Calculated properties

Compound	Space group	Case	Theory	Result	experimental value
ordered Mg0.8Cd0.2Te	R3m	(11-23) facet	r2SCAN	surface energy 0.44 J/m²	-
CuAuS	Cmcm	-	HSE06	computed least direct gap 1.75 eV	-
Sr4V4O11	Pm	-	r2SCAN	depth of absorption at 30.4 nm by TDDFT 16.2 nm; depth of absorption at 58.4 nm by TDDFT 8.5 nm; reflectance at 30.4 nm by TDDFT 1.15 %; reflectance at 58.4 nm by TDDFT 6.6 %	-
rocksalt cadmium sulfide	-	-	r2SCAN's bands fitted to HSE06's (with spin-orbit coupling)	band gap of the bands used, in HSE06 with spin-orbit coupling, negative for an overlap 1.23 eV	-
La2Sn3Bi3	Pmmm	-	r2SCAN+rVV10	formation energy -0.60 eV per atom	-
dicalcium aluminate	Ima2	-	HSE06	computed least direct gap 5.34 eV; density 3.50 g/cm³; energy above competing phases 13 meV/atom	density = 3.481 g/cm³ (X-ray density)
α-PbO2-type germanium dioxide	Pbcn	-	Boltzmann equation in the hybrid HSE06	share of the lattice thermal conductivity that is tunnelling between modes at 300 K by the Boltzmann equation in HSE06 1.47 %; ratio of the best direction's lattice thermal conductivity to the worst's at 300 K by the Boltzmann equation in HSE06 1.24; lattice thermal conductivity in its worst direction at 300 K by the Boltzmann equation in HSE06 24.73 W/(m K); mean width of the phonons, as a share of their frequency, at 300 K by the Boltzmann equation in HSE06 0.88 %; mean lattice thermal conductivity at 300 K by the Boltzmann equation in HSE06 28.26 W/(m K); mean lattice thermal conductivity in HSE06 at 300 K in grains of 20 nm 9.05 W/(m K)	GeO2 (P42/mnm): thermal conductivity = 52.9 W/(m K) (film, 1100 nm, along c, 300 K, time-domain thermoreflectance)
BaCd	Cmcm	-	r2SCAN+rVV10	bulk modulus 20 GPa	-